According to r2SCAN, rhombohedral Ag3MnF6 (R-3) has a largest spin moment on one atom of 4.050 μB.

At the PBE+U level, orthorhombic BaGdAuAl3 (Fddd) shows a largest spin moment on one atom of 6.960 μB.

At the r2SCAN level, Ba4TiMn3O12 (Cmmm) shows a largest spin moment on one atom of 2.980 μB.

At the r2SCAN level, ilmenite-type manganese metastannate (+2.25% shear strain between [11-20] and [0001]) (remark: not the ground state) shows a largest spin moment on one atom of 4.529 μB.

At the r2SCAN level, Rb2KCrF6 (Fm-3m) shows a largest spin moment on one atom of 2.858 μB.

At the PBEsol level, cadmium thiochromite thiospinel (+0.5% biaxial strain in the (001) plane) shows a largest spin moment on one atom of 2.920 μB. As measured, unstrained CdCr2S4 (normal cubic spinel, Fd-3m) has an ordered moment of 3 μB (single crystal, for Cr, 2 K, SQUID magnetometry).

At the PBE level, monoclinic copper cobalt tin sulphide (C2) shows a largest spin moment on one atom of 2.056 μB.

At the LDA level, trigonal Sc2MnGeTe5 (P3m1) shows a largest spin moment on one atom of 3.982 μB.

At the PBE level, lithiophilite (lithium manganese(II) phosphate) (remark: not the ground state) shows a largest spin moment on one atom of 4.580 μB. In the lab, it shows an ordered moment of 4.29 μB (olivine, for Mn).

At the PBEsol level, KLaCrO4 (I4mm) shows a largest spin moment on one atom of 1.871 μB.

At the PBE+U level, monoclinic LiFeSnO4 (C2) (on the lattice of LiFeTiO4) shows a largest spin moment on one atom of 4.072 μB.

At the HSE06 level, ZrV2SSe5 (P3m1) shows a largest spin moment on one atom of 1.394 μB.

At the PBE+U level, rhombohedral Sr3MnVO6 (R-3c) shows a largest spin moment on one atom of 4.550 μB.

At the r2SCAN level, triclinic Ag5CrNi4O10 (P-1) shows a largest spin moment on one atom of 2.990 μB.

According to r2SCAN, monoclinic Li3V2CrO6 (C2/m) has a largest spin moment on one atom of 2.810 μB.

According to PBE+U, V9CrO15F5 (Amm2) has a largest spin moment on one atom of 3.020 μB.

At the PBE+U level, tetragonal LuNiF6 (P4_2/mcm) shows a largest spin moment on one atom of 2.350 μB.

According to LDA, cubic CoCu2 (Fm-3m) has a largest spin moment on one atom of 1.223 μB.

According to LDA (VWN), LuGdO3 (P3m1) has a largest spin moment on one atom of 6.876 μB.

According to SCAN, tetragonal KLaRu2O6 (P4/mmm) (+6.75% shear strain between [100] and [001]) (remark: doubtful) has a largest spin moment on one atom of 0.001 μB.

At the SCAN level, rhombohedral CdMnSeTe (R3m) (+2% uniaxial strain along [0001]) (remark: not the ground state) shows a largest spin moment on one atom of 4.448 μB.

At the r2SCAN level, BaCr2V2O8 (P1) shows a largest spin moment on one atom of 3.010 μB.

According to PBE, ilmenite NiTiO3 (R-3) (+1.2% biaxial strain in the (0001) plane) has a largest spin moment on one atom of 1.531 μB, an energy relative to the unstrained cell of 3.159 meV/atom and a mean in-plane stress, positive in tension of 4.327 GPa. In experiments on unstrained NiTiO3 (ilmenite, R-3), the ordered moment is 2.25 μB (for Ni).

At the PBE+U level, monoclinic W2MnAlO8 (Pc) shows a largest spin moment on one atom of 4.570 μB.